Relaxed structures from a DFT study of interstitial Co in ZrSiO4 (I41/amd)

They can include metastable forms and reference structures, such as a clean host or a free molecule. Learned potentials proposed many of the starting structures, and made any amorphous part.

A periodic cell (CoO168Si42Zr42, charge +4, atomic moments summing to 0.9 μB), relaxed in r2SCAN with forces of up to 0.12 eV/Å left:
253
Lattice="-13.2452 0 5.988 -6.6226 -13.2452 0 3.3113 3.3113 14.9701" pbc="T T T"
O -4.531 -8.311 0.337
Si -3.307 -4.954 0.747
O -6.776 -10.359 1.121
O -6.804 -12.85 1.19
O -9.904 -12.809 1.823
O -3.306 -6.175 1.819
O -3.314 -3.735 1.821
Si -6.769 -11.517 2.211
Si -6.627 -4.954 2.255
Zr -3.36 -1.658 2.265
O -1.197 -1.686 2.643
O -7.842 -8.284 2.68
O -5.405 -8.312 2.657
O -5.424 -1.642 2.682
O -12.018 -11.599 3.313
O -7.847 -4.954 3.329
O -5.404 -4.965 3.324
O -7.811 -11.525 3.401
Zr -9.957 -11.579 3.748
Si -6.616 -8.293 3.744
Zr -3.312 -4.955 3.746
Si -6.648 -1.656 3.747
Zr -9.936 -4.961 3.761
O -9.941 -9.503 4.167
O -9.938 -7.055 4.17
O -3.32 -7.054 4.16
O -3.311 -2.863 4.161
O -10.03 -2.834 4.232
O -3.287 -0.426 4.164
O -13.243 -9.519 4.809
O -6.566 -9.542 4.791
O -13.25 -7.081 4.807
O -6.621 -7.077 4.819
O -6.623 -2.872 4.824
O -6.649 -0.434 4.82
O -0.017 -0.373 4.803
Zr -13.229 -11.591 5.23
Si -9.935 -8.28 5.237
Zr -13.246 -5.021 5.217
Zr -6.62 -4.972 5.24
Si -3.287 -1.648 5.238
Si -9.937 -1.583 5.252
Zr -6.694 -11.576 5.353
O -15.374 -11.528 5.58
O -11.168 -11.602 5.665
O -8.741 -11.587 5.691
O -11.164 -4.984 5.669
O -8.718 -4.962 5.67
O -4.528 -4.964 5.664
O -2.086 -4.953 5.656
O -17.895 -11.812 6.103
O -15.339 -8.289 6.301
O -11.154 -8.285 6.311
O -8.708 -8.298 6.302
O -4.541 -8.263 6.318
O -8.737 -1.687 6.34
O -2.06 -1.658 6.299
O -4.511 -1.642 6.303
O -11.201 -1.397 6.346
Zr -13.247 -8.294 6.735
Zr -6.622 -8.259 6.746
Si -9.94 -4.996 6.733
Si -3.305 -4.963 6.735
Zr -13.421 -1.788 6.66
Zr -6.575 -1.667 6.721
Si -9.964 -11.598 6.758
Si -16.415 -11.518 6.769
O -13.265 -10.388 7.159
O -6.64 -10.37 7.181
O -13.252 -6.2 7.151
O -6.627 -6.181 7.162
O -13.207 -3.759 7.17
O -6.616 -3.743 7.162
O -6.657 0.428 7.16
O -0.008 0.444 7.183
Co -11.591 0.144 7.485
O -9.956 -10.378 7.817
O -9.926 -6.2 7.814
O -3.308 -6.184 7.808
O -9.972 -3.758 7.799
O -3.305 -3.743 7.806
O -9.756 0.395 7.791
O -3.32 0.425 7.817
O -16.407 -10.36 7.86
Si -13.23 -11.602 8.237
Zr -9.935 -8.298 8.231
Zr -3.313 -8.271 8.233
Zr -16.55 -8.238 8.233
Si -13.238 -4.997 8.236
Si -6.621 -4.962 8.238
Zr -3.278 -1.661 8.239
Zr -9.756 -1.786 8.312
Si -0.011 1.66 8.265
O -11.978 -1.398 8.624
O -14.468 -8.272 8.657
O -12.029 -8.286 8.653
O -7.843 -8.277 8.656
O -5.401 -8.27 8.666
O -7.771 -1.683 8.677
O -1.198 -1.658 8.654
O -5.361 -1.649 8.652
O -18.535 -11.812 8.867
O -14.448 -11.613 9.326
O -12.019 -11.598 9.308
O -14.46 -4.96 9.299
O -12.014 -4.985 9.298
O -5.402 -4.973 9.309
O -7.849 -4.949 9.302
O -1.232 1.654 9.323
O 1.211 1.664 9.32
Si -13.246 -8.278 9.728
Si -6.626 -8.276 9.732
Zr -9.929 -5.017 9.75
Zr -3.309 -4.964 9.728
Si 0.017 -1.652 9.731
Si -13.241 -1.582 9.718
Zr -3.314 1.645 9.744
Zr -16.463 -11.553 9.787
Si -6.545 -1.657 9.755
O -9.881 -0.441 10.142
O -16.584 -9.495 10.166
O -9.936 -9.511 10.154
O -9.935 -7.076 10.154
O -3.268 -7.056 10.171
O -9.911 -2.88 10.165
O -3.3 -2.878 10.158
O -3.297 -0.441 10.164
O -13.149 -2.833 10.739
O -13.255 -9.501 10.798
O -6.627 -9.495 10.806
O -13.244 -7.052 10.795
O -6.633 -7.056 10.805
O -6.582 -2.877 10.814
O -6.593 -0.431 10.811
O 0.01 -0.436 10.805
Si -16.571 -8.264 11.232
Si -9.944 -8.296 11.225
Si -3.276 -8.276 11.237
Zr -13.24 -4.959 11.21
Zr -6.614 -4.965 11.233
Si -3.3 -1.661 11.234
Si -9.912 -1.645 11.24
Zr -6.602 1.658 11.248
Zr -0.013 1.654 11.234
O -17.798 -11.594 11.583
O -11.148 -4.968 11.644
O -2.083 -4.955 11.645
O -15.355 -11.573 11.661
O -8.711 -4.977 11.651
O -4.526 -4.968 11.656
O -4.536 1.651 11.656
O -2.099 1.655 11.661
O 2.078 1.655 11.651
O -15.345 -8.274 12.292
O -11.164 -8.283 12.29
O -8.725 -8.283 12.297
O -4.522 -8.268 12.291
O -8.697 -1.654 12.308
O -4.519 -1.658 12.31
O -2.081 -1.663 12.306
O -11.145 -1.632 12.287
Si -16.601 -11.583 12.714
Zr -13.253 -8.271 12.707
Zr -6.655 -8.276 12.705
Si -9.931 -4.965 12.724
Si -3.3 -4.954 12.717
Zr -13.223 -1.659 12.725
Zr -6.608 -1.657 12.739
Zr 0 -1.662 12.727
Si -3.319 1.655 12.73
O -13.254 -10.366 13.148
O -6.652 -10.367 13.149
O -13.246 -6.176 13.133
O -13.239 -3.737 13.121
O -0.037 0.431 13.146
O -6.616 -6.192 13.155
O -6.625 -3.747 13.153
O -6.633 0.441 13.151
O -16.608 -10.363 13.783
O -9.955 -10.37 13.797
O -9.936 -6.184 13.793
O -3.288 -6.187 13.783
O -9.931 -3.74 13.789
O -3.303 -3.746 13.805
O -9.972 0.442 13.781
O -3.323 0.437 13.803
Zr -9.944 -8.278 14.209
Zr -3.412 -8.242 14.165
Si -13.243 -4.956 14.204
Si -6.623 -4.967 14.223
Zr -9.92 -1.653 14.223
Zr -3.305 -1.645 14.225
Si -6.642 1.661 14.222
Si -0.078 1.653 14.205
O -14.469 -8.274 14.624
O -12.025 -8.271 14.625
O -7.856 -8.282 14.644
O -5.428 -8.298 14.627
O -12.014 -1.654 14.639
O -1.216 -1.658 14.649
O -7.836 -1.64 14.661
O -5.398 -1.644 14.66
O -14.459 -4.952 15.281
O -12.026 -4.953 15.28
O -7.841 -4.967 15.297
O -5.402 -4.957 15.294
O 1.149 1.63 15.281
O -7.863 1.659 15.294
O -5.429 1.656 15.302
O -1.263 1.666 15.305
Si -13.247 -8.274 15.681
Si -6.646 -8.28 15.715
Zr -9.934 -4.966 15.711
Zr -3.321 -4.927 15.717
Si -6.617 -1.644 15.734
Zr -9.951 1.66 15.715
Zr -3.347 1.656 15.72
O -9.933 -9.502 16.134
O -9.919 -7.058 16.13
O -9.931 -2.875 16.14
O -9.929 -0.429 16.144
O -16.525 -9.496 16.156
O -3.312 -2.866 16.154
O -3.313 -0.427 16.151
O -13.246 -9.49 16.765
O -13.239 -7.059 16.765
O -6.61 -7.065 16.791
O -13.234 -2.874 16.789
O -6.617 -2.865 16.804
O -6.625 -0.426 16.818
Si -9.911 -8.279 17.191
Zr -6.626 -4.958 17.216
Zr -13.249 -4.949 17.2
Si -9.932 -1.655 17.21
Zr -6.645 1.652 17.216
O -11.166 -4.994 17.64
O -8.718 -4.975 17.636
O -4.563 1.65 17.656
O -8.722 1.678 17.652
O -11.134 -8.276 18.257
O -11.151 -1.667 18.286
O -8.716 -1.66 18.291
O -15.322 -8.287 18.355
Zr -13.181 -8.265 18.595
Si -9.939 -4.99 18.703
Si -9.951 1.664 18.704
O -13.245 -3.768 19.133
O -6.606 2.938 19.147
O -13.306 -6.234 19.16
O -9.952 0.428 19.777
O -9.985 2.868 19.802
Si -13.255 -4.984 20.207
O -12.015 -1.64 20.638

A periodic cell (CoO168Si42Zr42, charge -3), relaxed in r2SCAN:
253
Lattice="-13.2452 0 5.988 -6.6226 -13.2452 0 3.3113 3.3113 14.9701" pbc="T T T"
O -4.454 -8.319 0.348
Si -3.362 -4.963 0.733
O -6.629 -12.841 1.187
O -6.563 -10.426 1.16
O -9.93 -12.829 1.804
O -3.325 -6.178 1.825
O -3.329 -3.745 1.819
Si -6.621 -11.613 2.249
Zr -3.322 -1.658 2.235
Si -6.633 -4.97 2.284
O -5.359 -8.322 2.709
O -5.405 -1.671 2.667
O -1.224 -1.66 2.669
O -7.827 -8.353 2.779
O -12.041 -11.627 3.332
O -7.842 -11.589 3.321
O -5.401 -4.927 3.348
O -7.834 -4.994 3.371
Zr -9.944 -11.586 3.744
Zr -9.962 -4.989 3.706
Zr -3.317 -4.961 3.736
Si -6.631 -1.662 3.727
Si -6.58 -8.3 3.775
O -9.948 -2.877 4.148
O -9.937 -9.526 4.222
O -9.907 -7.058 4.243
O -3.299 -7.046 4.175
O -3.296 -2.876 4.168
O -3.306 -0.438 4.161
O -13.232 -9.503 4.815
O -13.225 -7.062 4.814
O -6.573 -7.07 4.845
O -6.632 -2.872 4.813
O -6.632 -0.441 4.802
O -0.005 -0.431 4.812
O -6.564 -9.507 4.867
Zr -13.245 -11.59 5.227
Zr -13.272 -4.962 5.229
Si -9.942 -1.661 5.219
Si -3.3 -1.653 5.234
Zr -6.629 -11.585 5.251
Si -9.912 -8.293 5.268
Zr -6.632 -4.971 5.255
O -17.767 -11.601 5.649
O -15.329 -11.591 5.657
O -11.157 -11.601 5.678
O -8.713 -11.592 5.679
O -11.175 -4.96 5.675
O -8.709 -4.959 5.689
O -4.523 -4.966 5.668
O -2.08 -4.964 5.661
O -15.291 -8.269 6.294
O -11.135 -8.291 6.34
O -8.692 -8.301 6.346
O -4.509 -8.274 6.329
O -11.159 -1.659 6.3
O -8.723 -1.661 6.293
O -4.526 -1.651 6.295
O -2.083 -1.647 6.31
Si -16.552 -11.589 6.724
Si -9.935 -11.587 6.745
Zr -13.227 -8.27 6.731
Si -9.945 -4.965 6.73
Si -3.3 -4.965 6.731
Zr -13.254 -1.661 6.729
Zr -6.625 -1.652 6.714
Zr -6.606 -8.27 6.76
O -6.623 0.447 7.144
O -13.243 -10.36 7.153
O -6.629 -10.359 7.188
O -13.248 -6.184 7.163
O -6.608 -6.177 7.174
O -13.256 -3.743 7.16
O -6.611 -3.735 7.166
O -0.005 0.449 7.169
O -16.539 -10.378 7.806
O -9.932 -10.369 7.82
O -9.941 -6.185 7.809
O -3.293 -6.183 7.805
O -9.944 -3.744 7.806
O -3.296 -3.74 7.791
O -9.941 0.434 7.791
O -3.304 0.438 7.814
Si -13.242 -11.581 8.219
Si -6.628 -11.582 8.249
Zr -16.553 -8.271 8.22
Zr -9.921 -8.274 8.245
Zr -3.302 -8.27 8.239
Si -13.248 -4.962 8.23
Si -6.608 -4.953 8.245
Zr -9.937 -1.655 8.216
Zr -3.301 -1.654 8.229
O -7.845 -1.611 8.618
O -5.4 -1.62 8.612
O -14.458 -8.263 8.654
O -12.017 -8.267 8.661
O -5.398 -8.257 8.674
O -7.832 -8.248 8.687
O -12.03 -1.657 8.655
O -1.204 -1.629 8.656
O -18.651 -11.606 9.314
O -14.467 -11.577 9.283
O -12.023 -11.567 9.287
O -14.466 -4.958 9.302
O -12.027 -4.955 9.301
O -7.842 -4.962 9.293
O -5.378 -4.958 9.299
O -1.227 1.664 9.315
O 1.218 1.673 9.312
Zr -16.568 -11.575 9.719
Si -13.24 -8.251 9.723
Zr -9.922 -4.963 9.726
Zr -3.292 -4.96 9.727
Si -13.25 -1.65 9.727
Si -6.618 -1.621 9.685
Si 0.022 -1.632 9.733
Zr -3.318 1.648 9.744
Si -6.612 -8.249 9.76
O -9.945 -7.061 10.146
O -9.931 -2.862 10.143
O -3.275 -2.871 10.11
O -9.953 -0.422 10.132
O -16.55 -9.485 10.153
O -9.924 -9.496 10.166
O -3.324 -7.063 10.151
O -3.354 -0.44 10.15
O -6.626 -2.853 10.707
O -13.244 -9.463 10.796
O -6.615 -9.471 10.819
O -13.239 -7.032 10.792
O -6.605 -7.026 10.832
O -13.248 -2.868 10.797
O -6.616 -0.396 10.751
O 0.015 -0.407 10.797
Zr -13.277 -11.541 11.204
Si -16.546 -8.269 11.229
Si -9.92 -8.268 11.231
Si -3.315 -8.278 11.228
Zr -13.237 -4.947 11.224
Si -3.307 -1.675 11.219
Si -9.953 -1.636 11.211
Zr -0.008 1.689 11.246
Zr -6.613 -4.905 11.265
O -15.389 -11.516 11.596
O -8.742 -5.016 11.605
O -2.045 -5.047 11.583
O -2.108 1.66 11.644
O -17.799 -11.591 11.663
O -11.158 -4.951 11.651
O -4.471 -4.896 11.655
O -4.55 1.65 11.66
O 2.091 1.673 11.653
O -2.065 -1.631 12.229
O -15.322 -8.263 12.296
O -11.145 -8.265 12.295
O -4.529 -8.275 12.308
O -8.7 -8.239 12.301
O -4.548 -1.772 12.25
O -11.167 -1.649 12.281
O -8.738 -1.593 12.274
Si -16.566 -11.575 12.716
Zr -13.233 -8.248 12.724
Si -9.923 -4.966 12.715
Si -3.224 -4.972 12.703
Zr -13.227 -1.644 12.736
Zr -6.642 -1.558 12.68
Zr -0.071 -1.643 12.744
Si -3.321 1.643 12.733
Zr -6.608 -8.136 12.767
O -6.847 -3.672 12.96
O -6.884 0.593 12.997
O -13.223 -6.166 13.14
O -13.23 -3.731 13.143
O -0.002 0.478 13.142
O -13.241 -10.295 13.157
O -6.626 -10.314 13.159
O -6.512 -6.02 13.184
O -2.975 -3.773 13.736
O -16.554 -10.357 13.792
O -9.929 -10.351 13.775
O -9.934 -6.183 13.79
O -3.277 -6.214 13.752
O -9.912 -3.737 13.773
O -3.29 0.449 13.814
O -9.934 0.453 13.79
Zr -9.926 -8.272 14.223
Zr -3.308 -8.271 14.227
Si -13.21 -4.949 14.217
Zr -9.858 -1.654 14.229
Si -6.656 1.682 14.184
Si -0.008 1.698 14.214
Si -6.491 -4.657 14.283
Zr -3.573 -1.782 14.3
O -5.545 -0.865 14.334
O -14.46 -8.256 14.648
O -12.019 -8.258 14.643
O -7.833 -8.232 14.645
O -7.824 -1.656 14.641
O -1.261 -1.65 14.638
O -12.008 -1.639 14.641
O -5.399 -8.248 14.676
O -5.422 1.708 15.247
O -14.442 -4.957 15.266
O -11.992 -4.955 15.286
O -7.822 -4.943 15.277
O -7.853 1.665 15.287
O -1.221 1.677 15.296
O 1.215 1.664 15.289
O -5.368 -5.365 15.449
Co -5.176 -3.416 15.597
Si -6.408 -1.67 15.577
Si -13.237 -8.281 15.718
Si -6.63 -8.262 15.739
Zr -9.848 -4.958 15.711
Zr -3.271 -5.007 15.702
Zr -3.327 1.616 15.681
Zr -9.937 1.653 15.718
O -16.559 -9.497 16.142
O -9.925 -9.51 16.13
O -9.924 -7.069 16.142
O -9.944 -0.426 16.146
O -9.936 -2.868 16.151
O -3.355 -0.458 16.171
O -3.219 -2.951 16.274
O -13.246 -9.504 16.781
O -13.228 -7.06 16.786
O -13.237 -2.865 16.776
O -6.564 -0.464 16.766
O -6.712 -7.111 16.87
O -6.797 -2.862 16.936
Si -9.931 -8.295 17.207
Zr -13.207 -4.954 17.195
Zr -6.599 -4.959 17.226
Si -9.958 -1.648 17.221
Zr -6.62 1.594 17.178
O -11.139 -4.971 17.642
O -8.711 -4.996 17.645
O -8.717 1.651 17.636
O -4.535 1.655 17.622
O -15.333 -8.289 18.275
O -11.154 -8.286 18.277
O -11.186 -1.652 18.288
O -8.764 -1.61 18.319
Zr -13.244 -8.287 18.693
Si -9.922 -4.973 18.71
Si -9.934 1.662 18.709
O -13.218 -6.195 19.131
O -13.216 -3.755 19.121
O -6.623 2.873 19.125
O -9.952 0.448 19.787
O -9.928 2.882 19.782
Si -13.209 -4.969 20.198
O -12.047 -1.647 20.645

A periodic cell (CoO64Si16Zr16, charge +4, net moment 1 μB), relaxed in HSE06:
97
Lattice="6.6226 -6.6226 5.988 6.6226 6.6226 5.988 -6.6226 -6.6226 5.988" pbc="T T T"
Co 1.647 0.151 1.492
O -1.19 -1.711 2.631
O 1.273 -1.355 2.619
Si -0.004 -1.576 3.73
Zr 3.435 1.671 3.788
O 3.324 -2.897 4.186
O 3.366 -0.461 4.152
O 0.105 -2.834 4.739
O -0.022 -0.372 4.809
Zr 0.023 -4.961 5.201
Si 3.319 -1.656 5.26
O -2.142 -4.909 5.545
O 2.076 1.638 5.546
O 4.529 1.678 5.644
O 2.072 -4.984 5.673
O 4.482 -5.005 5.658
O -4.66 -5.268 6.176
O 4.531 -1.667 6.33
O 2.094 -1.649 6.317
Zr 6.413 4.802 6.624
Zr 0.001 -1.663 6.731
Si 3.266 1.654 6.669
Si 3.276 -4.97 6.76
Si -3.131 -4.926 6.767
Zr 6.613 -1.649 6.751
O -0.053 -6.182 7.127
O -0.017 -3.759 7.117
O 6.457 -3.777 7.106
O 6.624 0.424 7.135
O 6.695 2.852 7.141
O 6.449 -6.26 7.171
O -3.155 -6.26 7.79
O 3.347 -6.182 7.834
O 3.311 -3.759 7.844
O 3.28 0.448 7.758
O 3.265 2.869 7.751
O -3.164 -3.777 7.855
Zr 3.281 -8.265 8.246
Si 0.018 -4.97 8.201
Si 6.424 -4.926 8.194
Zr 3.293 -1.663 8.23
Si 6.653 1.625 8.21
Zr -3.119 -8.443 8.337
O 1.24 -8.255 8.644
O -1.238 -1.667 8.631
O 7.811 -1.711 8.637
O 1.2 -1.65 8.643
O -1.153 -8.323 8.672
O 5.375 -1.685 8.675
O 7.954 -5.268 8.785
O -1.188 -5.005 9.303
O 1.222 -4.983 9.288
O 7.84 1.619 9.312
O 5.423 1.671 9.254
O 5.436 -4.908 9.416
Zr 3.382 1.668 9.564
Si 0.068 -8.298 9.75
Si -0.025 -1.656 9.701
Si 6.605 -1.683 9.732
Zr 9.894 1.598 9.748
Zr 3.27 -4.962 9.761
O 3.255 -9.537 10.142
O 3.327 -7.079 10.148
O 9.869 -2.897 10.14
O 9.899 -0.462 10.135
O 3.189 -2.834 10.222
O 3.316 -0.372 10.152
O 0.048 -9.52 10.81
O 0.017 -7.085 10.814
O -0.031 -2.897 10.775
O 6.662 -2.914 10.807
O -0.072 -0.461 10.809
O 6.59 -0.457 10.801
Zr -0.141 -11.574 11.172
Si 3.311 -8.306 11.217
Zr 0.023 -5.025 11.2
Si 9.848 -1.675 11.199
Si 3.298 -1.576 11.231
Zr 6.534 -4.955 11.385
O 2.076 -5.004 11.638
O 4.493 -4.952 11.695
O 2.105 -8.333 12.312
O 4.542 -8.307 12.274
O 4.484 -1.711 12.33
O 11.069 -1.7 12.277
O 8.676 -1.632 12.305
O 2.021 -1.355 12.343
Si 3.264 -4.998 12.739
Zr 6.635 -1.642 12.704
O 6.636 -6.175 13.192
O 6.652 -3.753 13.198
O 3.292 -6.199 13.814
O 3.221 -3.771 13.808
Zr 3.304 -8.271 14.197
Si 6.651 -4.969 14.28
O 5.387 -4.945 15.304
O 7.841 -4.985 15.403

A periodic cell (CoO64Si16Zr16, charge +1, net moment 2 μB), relaxed in HSE06:
97
Lattice="6.6226 -6.6226 5.988 6.6226 6.6226 5.988 -6.6226 -6.6226 5.988" pbc="T T T"
Co 1.655 0.073 1.512
O -1.222 -1.692 2.678
O 1.224 -1.621 2.678
Si -0.01 -1.644 3.756
Zr 3.353 1.683 3.77
O 3.328 -2.865 4.185
O 3.325 -0.433 4.158
O 0.028 -2.859 4.825
O -0.023 -0.418 4.819
Zr 0.02 -4.954 5.239
Si 3.313 -1.636 5.254
O -2.071 -4.871 5.615
O 2.095 1.659 5.64
O 2.093 -4.964 5.674
O 4.509 -4.941 5.653
O 4.525 1.671 5.671
O -4.532 -5.034 5.794
O 2.094 -1.635 6.324
O 4.529 -1.633 6.328
Si -3.208 -4.89 6.743
Zr 6.623 -1.63 6.748
Si 3.298 1.665 6.739
Zr 6.533 4.902 6.712
Si 3.307 -4.954 6.752
Zr 0 -1.646 6.75
O -0.015 -6.169 7.165
O 6.369 -6.147 7.191
O 0.002 -3.737 7.17
O 6.575 -3.717 7.151
O 6.626 0.444 7.161
O 6.63 2.863 7.156
O 3.326 -6.169 7.829
O -3.059 -6.148 7.803
O -3.265 -3.718 7.843
O 3.309 -3.737 7.824
O 3.299 0.453 7.82
O 3.29 2.879 7.818
Si 0.004 -4.954 8.242
Zr 3.31 -1.646 8.243
Si 6.626 1.652 8.24
Zr -3.222 -8.344 8.282
Zr 3.301 -8.266 8.252
Si 6.519 -4.89 8.251
O -1.179 -8.294 8.67
O 1.234 -8.255 8.665
O 5.401 -1.653 8.672
O -1.218 -1.633 8.667
O 1.217 -1.635 8.67
O 7.835 -1.643 8.661
O 7.843 -5.035 9.2
O 1.218 -4.964 9.32
O -1.198 -4.94 9.341
O 5.405 1.663 9.299
O 7.839 1.661 9.318
O 5.382 -4.871 9.379
Si 0.032 -8.271 9.748
Si -0.002 -1.636 9.74
Si 6.622 -1.649 9.742
Zr 3.324 1.665 9.717
Zr 9.928 1.653 9.749
Zr 3.29 -4.954 9.756
O 3.278 -9.496 10.169
O 3.323 -7.055 10.163
O 3.282 -2.858 10.168
O 9.908 -2.865 10.164
O 3.334 -0.417 10.176
O 9.927 -0.43 10.166
O 0.024 -9.488 10.818
O 0.007 -7.053 10.816
O -0.016 -2.866 10.809
O 6.657 -2.873 10.812
O -0.014 -0.433 10.837
O 6.611 -0.433 10.82
Zr -0.042 -11.562 11.223
Si 3.311 -8.272 11.24
Zr 0.007 -4.971 11.232
Si 3.32 -1.644 11.238
Si 9.902 -1.648 11.234
Zr 6.61 -4.958 11.265
O 2.094 -4.962 11.664
O 4.529 -4.959 11.682
O 2.099 -8.266 12.32
O 4.532 -8.275 12.31
O 4.533 -1.693 12.316
O 11.113 -1.672 12.311
O 2.088 -1.62 12.318
O 8.7 -1.632 12.317
Si 3.308 -4.971 12.742
Zr 6.632 -1.643 12.731
O 6.635 -6.17 13.162
O 6.644 -3.744 13.164
O 3.308 -6.179 13.82
O 3.303 -3.76 13.826
Zr 3.31 -8.254 14.232
Si 6.636 -4.957 14.243
O 5.41 -4.952 15.311
O 7.839 -4.963 15.342

A periodic cell (CoO64Si16Zr16, net moment 1 μB), relaxed in HSE06:
97
Lattice="6.6226 -6.6226 5.988 6.6226 6.6226 5.988 -6.6226 -6.6226 5.988" pbc="T T T"
O 1.205 -1.619 2.644
O -1.242 -1.713 2.673
Si -0.018 -1.652 3.733
Zr 3.315 1.675 3.794
O 3.291 -2.873 4.152
O 3.297 -0.443 4.153
O 0.023 -2.873 4.803
O 0.001 -0.439 4.808
Zr 0.004 -4.967 5.231
Si 3.303 -1.655 5.235
O -2.088 -4.927 5.645
O 4.479 -4.928 5.608
O -4.525 -5.016 5.69
O 2.076 -4.976 5.662
O 2.112 1.634 5.702
O 4.536 1.644 5.667
O 2.095 -1.66 6.316
O 4.524 -1.667 6.304
Si 3.302 -4.974 6.727
Si -3.271 -4.911 6.737
Zr -0.004 -1.658 6.722
Zr 6.617 -1.698 6.742
Zr 6.522 4.899 6.675
Si 3.33 1.639 6.758
O 6.244 -6.208 7.069
O 6.629 -3.779 7.145
O 6.618 2.825 7.138
O -0.015 -6.186 7.153
O -0.001 -3.755 7.154
O 6.628 0.4 7.159
Co -5.133 -6.526 7.304
O -3.236 -6.165 7.807
O 3.312 -6.197 7.795
O 3.324 -3.765 7.808
O -3.286 -3.727 7.825
O 3.334 0.421 7.83
O 3.314 2.855 7.83
Zr -3.279 -8.336 8.249
Zr 3.292 -8.292 8.234
Si 0.007 -4.971 8.233
Si 6.734 -5.015 8.236
Zr 3.309 -1.673 8.228
Si 6.617 1.622 8.224
O -1.225 -1.666 8.627
O 1.217 -1.683 8.644
O 5.398 -1.671 8.648
O -1.215 -8.292 8.664
O 1.213 -8.288 8.655
O 7.831 -1.678 8.67
O -1.21 -4.981 9.311
O 1.231 -4.984 9.3
O 5.462 -5.003 9.306
O 5.404 1.641 9.302
O 7.836 1.648 9.298
O 7.84 -4.745 9.469
Si 0.005 -8.297 9.735
Zr 3.359 -4.986 9.71
Si -0.011 -1.681 9.702
Si 6.605 -1.657 9.736
Zr 3.31 1.639 9.725
Zr 9.919 1.646 9.721
O 3.308 -7.078 10.14
O 3.328 -2.891 10.142
O 3.274 -9.515 10.161
O 9.934 -2.868 10.152
O 3.307 -0.456 10.163
O 9.912 -0.439 10.151
O -0.005 -9.516 10.803
O 0.004 -7.084 10.808
O -0.036 -2.904 10.773
O 6.557 -2.837 10.849
O -0.026 -0.464 10.768
O 6.606 -0.425 10.795
Zr -0.064 -11.605 11.218
Si 3.301 -8.288 11.223
Zr 0.018 -5.002 11.216
Zr 6.631 -4.944 11.232
Si 3.314 -1.683 11.222
Si 9.886 -1.657 11.222
O 2.1 -4.98 11.638
O 4.527 -4.977 11.638
O 2.092 -8.285 12.309
O 4.526 -8.286 12.285
O 2.086 -1.72 12.294
O 4.51 -1.66 12.319
O 8.673 -1.659 12.294
O 11.081 -1.694 12.305
Si 3.314 -4.984 12.711
Zr 6.607 -1.655 12.727
O 6.627 -6.198 13.15
O 6.622 -3.755 13.16
O 3.309 -6.195 13.791
O 3.32 -3.774 13.798
Zr 3.303 -8.273 14.219
Si 6.627 -4.981 14.223
O 5.399 -4.977 15.289
O 7.837 -4.99 15.306

A periodic cell (CoO64Si16Zr16, charge -1), relaxed in HSE06 with forces of up to 0.12 eV/Å left:
97
Lattice="6.6226 -6.6226 5.988 6.6226 6.6226 5.988 -6.6226 -6.6226 5.988" pbc="T T T"
Co 1.629 0.148 1.484
O -1.214 -1.662 2.642
O 1.21 -1.72 2.655
Si -0.014 -1.667 3.732
Zr 3.298 1.644 3.76
O 3.312 -2.895 4.173
O 3.286 -0.465 4.189
O -0.032 -2.881 4.814
O 0.03 -0.448 4.797
Zr -0.085 -4.976 5.261
Si 3.303 -1.681 5.254
O -4.532 -4.578 5.423
O 4.491 -4.965 5.626
O -2.211 -5.038 5.69
O 2.057 -4.975 5.668
O 2.095 1.605 5.714
O 4.53 1.63 5.657
O 2.086 -1.692 6.324
O 4.521 -1.672 6.324
Si -3.555 -4.987 6.714
Si 3.296 -4.972 6.72
Zr -0.011 -1.663 6.719
Zr 6.617 -1.704 6.738
Si 3.327 1.626 6.748
Zr 6.571 4.907 6.69
O 6.431 -6.226 7.067
O 6.629 -3.767 7.146
O 6.587 2.826 7.146
O -0.015 -6.194 7.166
O -0.036 -3.765 7.153
O 6.622 0.401 7.169
O 3.311 -6.191 7.795
O -3.34 -3.77 7.819
O 3.328 -3.763 7.808
O 3.34 0.411 7.819
O 3.325 2.861 7.802
O -3.173 -6.224 7.89
Zr 3.316 -8.28 8.221
Si -0.001 -4.974 8.241
Si 6.839 -4.99 8.244
Zr 3.306 -1.661 8.24
Si 6.612 1.623 8.238
Zr -3.279 -8.338 8.27
O -1.228 -1.674 8.638
O 1.207 -1.697 8.634
O -1.201 -8.293 8.656
O 1.227 -8.301 8.662
O 5.395 -1.659 8.66
O 7.827 -1.681 8.67
O -1.2 -4.972 9.332
O 1.236 -4.974 9.294
O 5.503 -5.031 9.274
O 5.401 1.643 9.326
O 7.829 1.652 9.307
O 7.832 -4.607 9.533
Si 0.009 -8.296 9.733
Zr 3.379 -4.975 9.7
Si -0.009 -1.684 9.706
Si 6.603 -1.651 9.741
Zr 9.912 1.626 9.728
Zr 3.296 1.688 9.726
O 3.402 -9.436 10.081
O 3.304 -7.039 10.149
O 3.331 -2.879 10.145
O 9.906 -0.456 10.143
O 9.964 -2.884 10.151
O 3.256 -0.446 10.165
O -0.051 -9.508 10.799
O 0.01 -7.08 10.805
O -0.02 -2.9 10.785
O 0.013 -0.469 10.772
O 6.614 -0.419 10.801
O 6.525 -2.818 10.866
Zr 0.003 -11.607 11.211
Si 3.315 -8.272 11.208
Zr 0.009 -5 11.223
Zr 6.624 -4.939 11.225
Si 3.309 -1.666 11.229
Si 9.906 -1.671 11.217
O 2.091 -4.968 11.643
O 4.518 -4.979 11.624
O 2.09 -8.302 12.277
O 4.522 -8.282 12.292
O 2.088 -1.732 12.308
O 4.51 -1.658 12.318
O 8.689 -1.675 12.288
O 11.114 -1.672 12.292
Si 3.308 -4.999 12.711
Zr 6.602 -1.66 12.729
O 6.581 -6.213 13.13
O 6.593 -3.764 13.149
O 3.296 -6.222 13.78
O 3.335 -3.796 13.804
Zr 3.299 -8.327 14.208
Si 6.593 -4.999 14.204
O 7.826 -5.022 15.236
O 5.39 -4.998 15.294
